FeSi-type ruthenium monosilicide [P2_13], neutral antisite Si on the Ru sublattice, 32-atom supercell
functional: r2SCAN
theoretical widest DOS gap near the Fermi level EF: 0.235 eV
theoretical energy of the lowest unoccupied state relative to the highest occupied state: 0.000 eV
expt.: undoped RuSi (P213): band gap = 0.26 eV (electrical transport)

FeCo2Ni (100) [I-4m2], thickness t = 5.2 Å
functional: WC
magnetic moment: 1.72 Bohr magnetons per atom

Al3GaN4 [Pm-3m]
functional: HSE06@PBE
theoretical widest DOS gap near the Fermi level EF: 3.177 eV
theoretical energy of the lowest unoccupied state relative to the highest occupied state: 3.177 eV
expt.: Al0.75Ga0.25N (alloy, wurtzite, P63mc): band gap = 5.25 eV (film, 300 K, deep-UV photoluminescence)

CoPdGe2 (100) [Pmn2_1], thickness t = 10.2 Å
functional: revPBE
theoretical band gap: 0.00 eV

Hg3Zn2Se2Te3 [R3m], (11-20) surface, 8.9 Å film
functional: PBE
ionization potential (IP): 5.22 eV

GaAl2As3 [P3m1], neutral As vacancy (next to 4 Al), 24 atoms per supercell, pure elements as reference
functional: r2SCAN
ΔEf: 4.38 eV

scheelite-type NaO4I (001) [I4_1/a], thickness t = 5.7 Å
functional: HSEsol
CBM depth below vacuum: 5.20 eV

MgYAg [P31m], Ca substituting for Y, 1 in 9
functional: PBEsol
energy of substitution: 0.15 eV

Al3Co [Pm-3m]
functional: PBEsol
density of electronic states g(E) within roughly 0.4 eV on either side of the Fermi level: 0.394 states/eV per atom
G_VRH: 67.28 GPa
VRH Young's modulus: 173.4 GPa
maximum zone-centre phonon frequency ω_max of the modelled cell: 407.2 cm-1
mixing energy relative to Al and Co in the Fm-3m structure: -205.5 meV atom⁻¹
Voigt-Reuss-Hill Poisson ratio ν_VRH: 0.288

K2Be2AsP [P-6m2], Te substituting for As, 1 in 4
functional: PBEsol
energy of substitution: 0.57 eV

TaNb4N5 [P-6m2], neutral Ta vacancy, 40 atoms per supercell, pure elements as reference
functional: PBE
remark: doubtful: it includes the strain energy of another functional's geometry
ΔEf: 3.21 eV

WRu [P-6m2], neutral Ru vacancy, 36-atom cell, Ru-rich
functional: r2SCAN
ΔEf: 3.02 eV

NiAl, (110) film, about 8 Å thick
functional: PBEsol
work function: 4.79 eV

Ca4TeSe3 [Pm-3m]
functional: PET-OMat-S (machine-learned potential)
volume per atom: 28.2 Å³/atom

zirconium(IV) oxide (ZrO2) [Pnma], (010) surface plane, thickness t = 6.0 Å
functional: r2SCAN
ionization potential (IP): 7.72 eV

Ga2AlP3 [P3m1], Si-on-Ga substitution (site 2 of 2), 12.5% Si substitution
functional: r2SCAN+D3(BJ)
remark: doubtful
cell spin magnetic moment: 0.227 Bohr magnetons
maximum local spin moment: 0.023 Bohr magnetons

RbPb2AsBr2 (11-20) [P-6m2], thickness t = 6.4 Å
functional: r2SCAN
γ_surf: 0.32 J m-2

lacunar spinel GaNb4Se8, neutral Nb vacancy, 26-atom supercell
functional: PBE
mean outward NN displacement Δr around the defect: 0.003 angstrom
largest host-atom relaxation distance: 0.152 angstrom

thortveitite (scandium pyrosilicate) [C2/m], (110) surface plane, thickness t = 10.1 Å
functional: WC
remark: doubtful: it includes the strain energy of another functional's geometry
γ_surf: 1.06 J m-2

palladium diselenide (PdSe2) [Pa-3], (001) surface plane, thickness t = 6.2 Å
functional: optB86b-vdW
work function: 5.28 eV
expt.: PdSe2 (puckered pentagonal layered, Pbca): work function = 4.88 eV (film, 20 layers, Kelvin probe force microscopy)

AlBN2, sheet
functional: HSE06@PBE
theoretical band gap: 4.59 eV

Pt2GeSi [Pmma]
functional: LDA
remark: doubtful: it includes the strain energy of another functional's geometry
ΔEf: -0.48 eV per atom

Ag3NbS4 [P-43m]
functional: PBE
volume per atom: 27.9 Å³/atom

Os4Cd3Si3 (100) [C2/m], thickness t = 7.0 Å
functional: PET-MAD-S 1.6 (machine-learned potential)
γ_surf: 1.32 J m-2